Compound; Symmetry; Case; Theory; Remark; Cell volume per atom [A^3/atom]; observed
lanthanum dialuminide; Cmmm, no. 65; -; PBE+D3(BJ); -; 22.9; -
Ho11Mn4Pb9; Cmmm, no. 65; -; GGA-PBE; -; 25.6; -
B20 osmium monosilicide; -; -; GGA-PBEsol; -; 13.4; volume = 13.22 Å³/atom (diffraction)
CoAlNi; P3m1, no. 156; -; GGA-PBEsol; -; 11.4; -
Tl2Cu2SnS4; Ibam; -; GGA-PBEsol; -; 21.9; volume = 22.58 Å³/atom (175 K, diffraction)
C-type lanthana; -; -; r2SCAN+D3(BJ); -; 18.3; volume = 18.62 Å³/atom (diffraction)
CoFe; P-3m1, no. 164; -; GGA-PBEsol; doubtful; 10.2; CoFe (Pm-3m): volume = 11.66 Å³/atom (diffraction)
Cs2FeS2O8; R-3m; -; PBE+U; -; 17.0; -
MnPtNi6; P4/mmm, no. 123; -; GGA-PBEsol; -; 11.2; -
BiSbTe4; C2/m, no. 12; -; SevenNet-0 (machine-learned potential); doubtful: it relaxed to a cell whose proportions differ from the given one's by over 8%; 34.8; -
W4SSe7; P3m1; +1.2% uniaxial strain along [1-100]; GFN1-xTB (tight binding); -; 18.7; -
SnSi7C4Ge4; P3m1, no. 156; at 5 GPa; SevenNet-0 (machine-learned potential); doubtful: it relaxed to a cell whose proportions differ from the given one's by over 8%; 14.4; -
Sr2FeMoO6; Fm-3m; at 4.5 GPa; PET-OMat-S (machine-learned potential); -; 12.0; Sr2FeMoO6 (I4/mmm) at ambient pressure: volume = 12.28 Å³/atom (diffraction)
rutile titanium dioxide; P42/mnm, no. 136; -; GFN1-xTB (tight binding); -; 9.3; volume = 10.39 Å³/atom (diffraction)
Ta2Nb4CN2; C2, no. 5; +0.5% [001] uniaxial strain; GGA-PBE; -; 13.7; -
AgAl; R-3m, no. 166; -; MACE-MPA-0 (machine-learned potential); -; 16.8; -
HgZn3S4; P3m1, no. 156; (10-10) biaxial strain, ε = -2%; MACE-MPA-0 (machine-learned potential); -; 21.3; -
sinoite (disilicon dinitride oxide); -; (010) biaxial strain, ε = -1.5%; PBE+D3(BJ); -; 11.5; unstrained Si2N2O (Cmc21): volume = 11.70 Å³/atom (diffraction)
zincblende aluminum phosphide; -; -; GGA-PBEsol; -; 20.5; -
α-iron; -; -2.4% [001] uniaxial strain; GGA-PBEsol; -; 10.7; unstrained Fe (Im-3m): volume = 11.76 Å³/atom (298 K, diffraction)
TaNbCo6; P4/mmm, no. 123; -; GGA-PBE; -; 12.0; -
ZrCrN2; P-6m2, no. 187; -; MACE-MPA-0 (machine-learned potential); -; 10.5; -
Ba2ZrTiO6; Fm-3m, no. 225; at 10 GPa; GGA-PBE; -; 13.2; -
cubic Laves phase LaPt2; -; -; r²SCAN; -; 20.0; volume = 19.63 Å³/atom (diffraction)
RbLaO2; R-3m, no. 166; -; PBE+D3; -; 19.8; volume = 19.82 Å³/atom (diffraction)
strontium zinc oxysulfide; R3m, no. 160; at 4 GPa; GGA-PBE; -; 17.2; -
SnGe; P63mc, no. 186; -; r²SCAN; -; 28.7; -
CdZn3; Pmm2; +0.8% uniaxial strain along [010]; MACE-MPA-0 (machine-learned potential); -; 17.0; -
silicon diselenide; P42/mnm, no. 136; -; GGA-PBEsol; -; 20.9; SiSe2 (Ibam): volume = 28.25 Å³/atom (diffraction)
CrRe13B6; P3m1, no. 156; -; GGA-PBE; -; 12.0; -
magnesium; Im-3m, no. 229; -; PET-MAD-S 1.6 (machine-learned potential); -; 22.5; Mg (P63/mmc): volume = 23.24 Å³/atom (diffraction)
ZrTiCo2As2; P-4m2, no. 115; -; r2SCAN+rVV10; -; 15.2; -